## Ba3NbTi2O9 [P-3m1], neutral Ti vacancy, 30-atom cell, from the pure elements
MS-PBEl results
remark: doubtful: it includes the strain energy of another functional's geometry
energy of formation: 9.70 eV

## Mg4CdGeS4Te2 [Cm, no. 8]
optB88-vdW results
computed bandgap energy: 0.19 eV

## Sr2ScBiO6 [R-3, no. 148], (11-20) face, 8.7 Å thick
HSE06 results
valence band maximum below the vacuum level: 6.84 eV

## Ta8Pd [I4/mmm, no. 139]
r2SCAN results
V/N: 17.6 Å3/atom

## Zr3TiNi4Ge4 [P-43m, no. 215]
MACE-MPA-0+D3(BJ) (machine-learned potential) results
enthalpy of formation: -0.74 eV/atom

## IrB3 [P6_3/mmc, no. 194], (11-20) face, 4.4 Å thick
r2SCAN results
electronic DOS in a window of about ±0.2 eV centered on the Fermi energy: 0.440 states/eV per atom

## BeZnTe2 [Pmc2_1, no. 26], (010) face, 7.1 Å thick
HSE03 results
valence band maximum below the vacuum level: 5.57 eV

## 4H-tin disulfide [P6_3mc, no. 186], rhodium on the tin site, 1-in-8 replacement
r2SCAN results
computed largest energy gap near the Fermi level: 1.095 eV
computed HOMO-LUMO gap: 0.000 eV
experimental value: undoped SnS2 (4-layer polytype, P63mc): band gap 2.22 eV (optical absorption)

## SnGeSe4 [P-42c, no. 112]
PBEsol results
mh* (harmonic average over directions): 0.210 m_0
G_VRH: 8.89 GPa
VRH Young's modulus: 23.45 GPa
elastic stiffness c11: 34.68 GPa
elastic stiffness c12: 6.65 GPa

## Hf2ZrS4Se2 [Cm], sheet, 1 layer
PBEsol results
remark: doubtful: it includes the strain energy of another functional's geometry
enthalpy of formation: -1.50 eV/atom

## In3Ga2As2Sb3 [R3m, no. 160], (11-20) face, 6.6 Å thick
HSE06 results
electron affinity: 4.32 eV

## rubidium carbodiimide (Rb2CN2) [C2/m, no. 12], boron on the carbon site, 1-in-7 replacement
MS0 results
total magnetic moment per cell: 1 μ_B
maximum spin magnetic moment on a single atom: 0.359 μ_B

## ZrNb2C3 [Immm, no. 71], neutral carbon monovacancy (site 1 of 2), vs. pure elements, 30 atoms/cell
PBEsol results
energy of formation: 0.12 eV

## WIr2Ga [P4/mmm, no. 123], (110) face, 10.0 Å thick
MS-PBEl results
remark: doubtful
electronic DOS in a window of about ±0.2 eV centered on the Fermi energy: 0.617 states/eV per atom

## Cu4Hg2Si2Te5S3 [P1]
PET-MAD-S 1.6+D3(BJ) (machine-learned potential) results
speed of sound (shear waves, polycrystal): 1.788 km s⁻¹
Debye temperature ΘD from the average sound velocity: 206.4 K

## Co5Ni2 [C2/m, no. 12]
r2SCAN results
V/N: 10.7 Å3/atom

## Ga4As3Sb [I-42m], Si substituting for Ga, 1 in 20
HSE06 results
computed largest energy gap near the Fermi level: 0.879 eV
computed HOMO-LUMO gap: 0.000 eV
experimental value: GaAs0.75Sb0.25 (alloy, F-43m): band gap 1.08 eV (film, 300 K, photoemission)

## BaInP, (100) film, ~8 Å thick, indexed on the ordered crystal's axes, outermost Ba replaced by Ca
HSE06 results
computed bandgap energy: 0.00 eV

## Cd5HgSe6 [R3, no. 146], antimony on the selenium site (site 3 of 4), 1-in-12 replacement
r2SCAN results
a: 7.527 Å
unit-cell edge length c: 21.60 Å
mean dopant–neighbour distance over the 4 closest atoms: 2.763 Å
relative change in volume per atom: 1.560 %

## TiI2O7 [Cmc2_1, no. 36], neutral iodine monovacancy, supercell of 40 atoms
LDA results
computed HOMO-LUMO gap: 0.898 eV

## Si3C2Ge [P1, no. 1], phosphorus on the silicon site (site 1 of 6), 1-in-12 replacement
vdW-DF2 results
remark: doubtful: it includes the strain energy of another functional's geometry
substitutional energy: 1.61 eV

## ZrI2Br [Amm2, no. 38]
HSE06+D3 results
a: 6.532 Å
b-axis length: 12.68 Å
unit-cell edge length c: 7.516 Å
volumetric mass density: 4.533 g/cc
nearest-neighbor distance averaged over all atoms: 2.792 Å
average bond length from Br to its 2 closest atoms: 2.669 Å

## NiO2F [C2221]
r2SCAN results
remark: doubtful: a missing or small moment may come from starting with too little spin, or none
enthalpy of formation: -0.85 eV/atom

## Zr2TiRuN4 [P21/m], (010) surface, 8.0 Å film
HSE06 results
E_vac − EF: 3.01 eV